Calculated properties

With DFT-LDA, we obtain for Al₄CO₄ (#36) ((001)-plane biaxial strain: -1%) a calculated smallest direct gap of 3.953 eV.
With HSE06 hybrid DFT, we obtain for Mg3Cd2ZnTe6 (P-4m2) (+1.5% uniaxial strain along [001]) a calculated smallest direct gap of 2.307 eV, an energy relative to the unstrained cell of 0.583 meV/atom and a uniaxial stress, positive in tension of 0.413 GPa.
With r²SCAN+D4, we obtain for CCl₃F₃Si (#12) (at p = 2 GPa) a calculated smallest direct gap of 6.696 eV.
With HSE06 hybrid DFT, we obtain for cubic PbHfO₃ a calculated smallest direct gap of 3.476 eV. Measurements on PbHfO3 (perovskite, Pbam) find a band gap of 3.4 eV (optical measurement).